First-principles data

## ZnCo2Y3 in No. 123
DFT-HSE06 results
magnetization M: 0.22 μB/atom

## Mo3NbCN3 in No. 156, +2.4% biaxial strain in the (0001) plane
DFT-HSE06 results
theoretical band-gap energy: 0.00 eV

## YScTaNbO8 in P2
DFT-HSE06 results
theoretical minimum direct energy gap: 5.328 eV

## BiNaKFr in No. 164
DFT-r2SCAN results
theoretical band-gap energy: 0.24 eV

## MnGe in No. 198, spins up-up-down-down
AM05 results
electronic DOS in a window of about ±0.2 eV centered on the Fermi energy: 1.156 states/eV per atom
maximum site-projected spin moment: 0.919 μ_B
measured: MnGe (B20 cubic, P213): ordered moment 1.83 μB (for Mn, 10 K, neutron powder diffraction)

## In3B3N4As2 in Amm2, on the lattice of Ga3B3N4As2
r2SCAN+D3(BJ) results
theoretical band-gap energy: 0.00 eV

## Ir6ZrHfB in No. 216, +3% biaxial strain in the (001) plane, other dimensions held
DFT-r2SCAN results
electronic DOS in a window of about ±0.2 eV centered on the Fermi energy: 0.408 states/eV per atom
strain energy: 51.51 meV atom⁻¹
direction-averaged in-plane stress σ_ip (positive for tension): 17.43 GPa

## Lu2Pb2O5 in No. 123
SOGGA results
remark: without LO-TO splitting
highest optical phonon frequency at Γ: 736 1/cm

## Sc3InSTe5 in No. 8
r2SCAN+rVV10 results
density: 5.083 g/cc
mean NN distance: 2.707 Å
length of lattice vector a: 20.63 Å
b: 4.149 Å
lattice constant c: 7.023 Å
conventional unit cell angle β: 91.97 degrees

## ordered Hf2In0.5Ga0.5 in No. 65, -1.2% uniaxial strain along [010]
DFT-PBEsol results
cell volume per atom: 20.3 Å³/atom

## AgMnSc2C in No. 123
DFT-HSE06 results
remark: not the ground state
electronic DOS in a window of about ±0.2 eV centered on the Fermi energy: 0.272 states/eV per atom
spin polarisation near the Fermi level: 33.71 %
maximum site-projected spin moment: 3.243 μ_B

## IrBO3 in R-3c
DFT-PBEsol results
photon energy at which the absorption coefficient reaches 10 μm⁻¹: 1.824 eV
R(589 nm): 27.78 %
refractive index at 589 nm: 3.060
imaginary refractive index (589 nm): 0.681
refractive index at 193 nm: 2.616

## ordered Mg0.5Cd0.5S0.75Se0.25 in No. 160, on the lattice of Mg2Zn2S3Se
DFT-PBEsol results
m_e*: 0.19 m_0

## AlB2-type MnB2 in No. 191
DFT-r2SCAN results
remark: not the ground state; doubtful
elastic stiffness c12: 194.2 GPa
elastic stiffness c13: 20.17 GPa
elastic stiffness c33: 151.3 GPa
Poisson's ratio from the Hill-averaged bulk and shear moduli: 0.189

## MoFeSr2O6 in No. 123
TASK results
magnetization M: 0.53 μB/atom
measured: MoFeSr2O6 (tetragonal double perovskite, I4/m): saturation moment per atom 0.34 μB (ceramic, SQUID magnetometry)

## Mo2Al2VC5 in No. 160
DFT-r2SCAN results
cell volume per atom: 9.8 Å³/atom

## AgGdSe2 in No. 109
HSE12 results
magnetization M: 1.75 μB/atom

## Ta2N in P-31m, +2.4% uniaxial strain along [1-100]
DFT-r2SCAN results
electronic DOS in a window of about ±0.2 eV centered on the Fermi energy: 0.341 states/eV per atom
strain energy: 8.536 meV atom⁻¹
uniaxial stress (+ tensile, − compressive): 8.749 GPa

## ordered HgS0.25Se0.25Te0.5 in No. 40
DFT-PBEsol results
formation energy per atom: -0.15 eV atom⁻¹

## TiSi3O8 in No. 10
revTPSS results
theoretical minimum direct energy gap: 1.200 eV

## GaCo3Ru2 in No. 65
DFT-r2SCAN results
magnetization M: 0.79 μB/atom

## YPd5Al4 in P4/mmm, -0.75% uniaxial strain along [100]
DFT-PBEsol results
remark: doubtful
electronic DOS in a window of about ±0.2 eV centered on the Fermi energy: 0.396 states/eV per atom

## Sn7Au2Ca in No. 139, +1.5% uniaxial strain along [001]
DFT-HSE06 results
theoretical band-gap energy: 0.00 eV

## C14H4Te12 in P21
r2SCAN+D3(BJ) results
theoretical minimum direct energy gap: 0.760 eV

## hexagonal BaF2
DFT-PBEsol results
theoretical band-gap energy: 5.96 eV
measured: BaF2 (Fm-3m): band gap 10.59 eV

## AcLaBa2O4Br2 in No. 38
TASK results
remark: doubtful
m_e*: 0.77 m_0

## chalcopyrite SnCdP2 in No. 122, -2% biaxial strain in the (100) plane
DFT-HSE06 results
lattice constant c: 11.35 Å
density: 4.868 g/cc
mean NN distance: 2.517 Å
shortest P–neighbor distance in the first coordination shell: 2.499 Å
maximum first-shell P–neighbour separation r_max: 2.568 Å
relative change in the (100) interplanar spacing: 2.149 %
measured: unstrained SnCdP2 (chalcopyrite, I-42d): a = 5.9, c = 11.518 Å (298 K), density 4.853 g/cm³ (X-ray)

## Pt2ZrS6 in No. 12, -0.5% uniaxial strain along [010]
PET-OMAD-S+D3(BJ) (machine-learned potential) results
remark: doubtful: it relaxed to a cell whose proportions differ from the given one's by over 8%
cell volume per atom: 17.7 Å³/atom

## Rb3SbF6 in No. 146
DFT-HSE06 results
m_e*: 1.79 m_0

## Ti2HfSiO8 in No. 59
DFT-r2SCAN results
direction-averaged hole mass m_h (harmonic mean): 2.086 m_0
50th-percentile optical transition energy: 6.889 eV

## CI4 in C2/c, at 8 GPa
vdW-DF3-opt1 results
cell volume per atom: 26.2 Å³/atom

## C34H28N4 in No. 12
HSE06+D3(BJ) results
theoretical band-gap energy: 1.65 eV